delafossite CuAlO$_2$ in R$\bar{3}$m, #166, (0001) plane strained biaxially by -1.6% / PBE / calculated E$_g$ (direct) 2.568 eV
CdZnS2 in Cm / vdW-DF-cx / calculated E$_g$ (direct) 1.543 eV
SnSi$_2$O$_6$ in C2/c, #15, (100) plane strained biaxially by -1% / HSE06@PBE / calculated E$_g$ (direct) 5.238 eV
InGa$_3$Te$_2$Se$_2$ in P3m1, #156, +2% [0001] uniaxial strain / PBE+D3(BJ) / calculated E$_g$ (direct) 0.188 eV
InAlO$_3$ in R$\bar{3}$c, #167, cell parameters taken from YAlO$_3$ / r²SCAN / calculated E$_g$ (direct) 2.520 eV
ordered GaSe$_{0.5}$S$_{0.5}$, two-dimensional (2D) nanosheet / HSE06@PBE / calculated E$_g$ (direct) 3.358 eV
Nb$_2$O$_5$ in Cmmm, #65 / HSE06 / calculated E$_g$ (direct) 3.335 eV [measured: Nb2O5 (orthorhombic, Pbam): band gap 3.5 eV]
In$_5$BN$_6$ in P3m1, #156 / HSEsol / calculated E$_g$ (direct) 0.734 eV
WMoSe$_3$Te in P3m1, #156 / LDA / calculated E$_g$ (direct) 0.800 eV
ordered Ga$_{0.75}$Al$_{0.25}$N in Pm, #6, (001) plane strained biaxially by -2% / PBE0@PBE / calculated E$_g$ (direct) 4.307 eV [measured: Ga0.75Al0.25N (alloy, P63mc): band gap 3.95 eV (film, 106 nm, 300 K, spectroscopic ellipsometry)]
Sr2TiSnO6 in Pmm2, at 2.5 GPa / HSE06+D3(BJ)-ATM / calculated E$_g$ (direct) 4.330 eV
BeZn$_2$S$_2$Te in Imm2, #44 / HSE06@PBE / calculated E$_g$ (direct) 2.217 eV
ordered Cd$_{0.5}$Zn$_{0.5}$Se in R3m, #160 / HSE06@PBE / calculated E$_g$ (direct) 1.438 eV [measured: Cd0.5Zn0.5Se (alloy, F-43m): band gap 2.1 eV (experimental value quoted from Adachi's 2009 compilation)]
HfSnS$_2$Se$_2$, two-dimensional (2D) nanosheet / HSEsol / calculated E$_g$ (direct) 1.024 eV
YScB$_2$O$_6$ in R$\bar{3}$, #148, (0001) in-plane biaxial strain of +3%, no out-of-plane cell relaxation / HSE03 / calculated E$_g$ (direct) 5.935 eV
Ag2ScAlO4 in P-3m1 / PBE / calculated E$_g$ (direct) 2.221 eV
ordered GaP$_{0.5}$As$_{0.5}$ in P3m1, #156 / PBE / calculated E$_g$ (direct) 0.612 eV [measured: GaP0.5As0.5 (alloy, F-43m): smallest direct gap 2.04 eV (polycrystal, 1e+17 carriers per cm³, 300 K, electroreflectance)]
MoSSe in P-3m1, +4.5% uniaxial strain along [0001] / GFN1-xTB (tight binding) (remark: doubtful: it relaxed to a cell whose proportions differ from the given one's by over 8%) / calculated E$_g$ (direct) 1.309 eV
MgSiN2 in R3m, -3% biaxial strain in the (0001) plane / HSE06@PBE / calculated E$_g$ (direct) 3.132 eV [measured: MgSiN2 (Pna21): smallest direct gap 6.35 eV (film, optical transmittance)]
Cd$_2$ZnCl$_6$, two-dimensional (2D) nanosheet / PBE / calculated E$_g$ (direct) 3.981 eV
ordered In$_{0.5}$Ga$_{0.5}$Te, two-dimensional (2D) nanosheet / PBE+D3(BJ) / calculated E$_g$ (direct) 1.447 eV
rock-salt RbBr in Fm$\bar{3}$m, #225, at a pressure of 4 GPa / LDA / calculated E$_g$ (direct) 4.299 eV [measured: RbBr (NaCl structure, Fm-3m) at ambient pressure: band gap 7.2 eV]
ordered Ge$_{0.25}$Si$_{0.75}$ in P2/m, #10, (100) plane strained biaxially by -0.8% / PBEsol / calculated E$_g$ (direct) 0.405 eV
KNbS2 in P63/mmc / PW91 / calculated E$_g$ (direct) 1.275 eV